compound, space group, system, functional, remark, result, expt.
Mg3Nb2O8, C2/m, "Cl substituting for O (next to 1 Nb), 1 in 16", DFT-r2SCAN, "doubtful: differences from other cells or methods may come from unequal k-meshes, smearings or other settings", largest local spin magnetic moment μ_spin 0.384 μ_B, -
rock-salt scandium mononitride, "Fm-3m, no. 225", -, DFT-r2SCAN, -, compression modulus 213 GPa, "bulk modulus = 221 GPa (powder, synchrotron XRD in a diamond anvil cell to 53.9 GPa)"
La2AlSi, P21/m, "(100) surface, 5.8 Å film", DFT-HSE06, doubtful: it includes the strain energy of another functional's geometry, surface energy 1.1 J m⁻², -
Na2AcYS4, P2/m, "neutral S vacancy (next to 1 Ac, 3 Na and 2 Y), 32-atom cell, from the pure elements", DFT-PBEsol, -, E_form 4.6 eV, -
HgSbTeI, "Cm, no. 8", "(0 1 0) slab, 8.5 Å thick film", DFT-HSE06, -, surface energy 0.2 J m⁻², -
copper molybdenum oxide (Cu6MoO8), "Pm-3, no. 200", "neutral He in an interstitial position, simulation box of 30 atoms", HISS, -, net spin magnetization integrated over the cell 16 μ_B; largest local spin magnetic moment μ_spin 1.438 μ_B, -
magnesium ruthenium oxide (MgRuO3), "P6322, no. 182", -, N12, -, θ_D^el 534.8 K, -
indium gallium aluminum antimonide (InGaAlSb3), "P2, no. 3", "In-site Ti, sublattice concentration 1/4", DFT-HSE06, -, calculated widest gap in the density of states around E_F 1.095 eV; calculated energy gap between occupied and unoccupied states 1.095 eV; net spin magnetization integrated over the cell 1 μ_B; largest local spin magnetic moment μ_spin 0.929 μ_B, -
boron monoselenide, "R-3m, no. 166", "two-dimensional (2D) nanosheet, 1-layer", rev-vdW-DF2, -, calculated direct band gap 3.313 eV, -
Mg-Ga compound MgGa, "Cmcm, no. 63", "Mg-site In, sublattice concentration 1/12", SCAN, -, density of states within about 0.4 eV of the Fermi energy 0.274 states/eV per atom, -
hafnium tungsten molybdenum carbide (Hf2W10Mo9C21), "P3, no. 143", pair in the middle configuration, DFT-HSE06, doubtful: it includes the strain energy of another functional's geometry, binding energy E_b of the defect pair (negative for attraction) 0.206 eV, -
Ru-Pt compound Ru3Pt5, "P4/mmm, no. 123", -, DFT-r2SCAN, -, cell parameter a 2.723 Å; unit-cell edge length c 15.74 Å, -
zinc aluminate spinel, "Fd-3m, no. 227", -, DFT-r2SCAN, -, cell parameter a 8.081 Å; calculated density 4.616 g/cm3; mean nearest-neighbor separation 1.917 Å; mean separation ⟨d⟩ between zinc and its 4 closest neighbors 1.949 Å, "a = 8.086 Å (spinel, X-ray diffraction), density = 4.58 g/cm³ (spinel)"
GaAl6BN8, P-4m2, -, DFT-r2SCAN, -, cell parameter a 6.088 Å; unit-cell edge length c 4.279 Å, -
ordered Ga0.4Al0.6N, "R3m, no. 160", "neutral Ga vacancy (site 1 of 2), 40-atom supercell, referenced to the pure elements", r2SCAN+D3(BJ)-ATM, doubtful: it includes the strain energy of another functional's geometry, E_form 7.4 eV, -
ScAu2Si, Cmcm, "(001) surface, 10.4 Å film", DFT-r2SCAN, -, density of states within about 0.2 eV of the Fermi energy 0.508 states/eV per atom, -
Ti-Ag-Cu compound TiAgCu4, "F-43m, no. 216", "neutral Ag on the Cu site, simulation box of 24 atoms", DFT-r2SCAN, -, average displacement of first-nearest-neighbor atoms away from the defect site 0.067 Å; largest displacement magnitude among host-lattice atoms 0.076 Å, -
cadmium mercury zinc sulfide (CdHg3ZnS5), "Cm, no. 8", "neutral S vacancy (site 2 of 5), simulation box of 30 atoms", HISS+SOC, -, calculated widest gap in the density of states around E_F 1.650 eV; calculated energy gap between occupied and unoccupied states 1.650 eV, -
AlNbCN, "P3m1, no. 156", "neutral native Nb interstitial, 36-atom supercell, referenced to the pure elements", N12, doubtful: it includes the strain energy of another functional's geometry, E_form 0.6 eV, -
La6In2Sb, -, "(10-10) film, about 8 Å thick (on the ordered crystal's own axes), with Al for the outermost In", DFT-HSE06, -, calculated E_g 0.0 eV, -
SnGeSi2Se8, C2, "neutral Sn vacancy, 48-atom cell", DFT-r2SCAN, -, net spin magnetization integrated over the cell 2 μ_B; largest local spin magnetic moment μ_spin 0.383 μ_B, -
hafnium cobalt germanide (Hf4Co7Ge6), "Im-3m, no. 229", "Co-site Ni (6-fold site), sublattice concentration 1/14", DFT-PBEsol, -, density of states within about 0.4 eV of the Fermi energy 0.543 states/eV per atom, -
Ni3Sn-type Ti3In, -, "In-site Zn, sublattice concentration 1/6", DFT-r2SCAN, -, density of states within about 0.4 eV of the Fermi energy 1.157 states/eV per atom, -
CuBr2, C2/m, "sheet, 2 layers", DFT (LDA), -, cleavage energy E_cl 0.3 J m⁻², -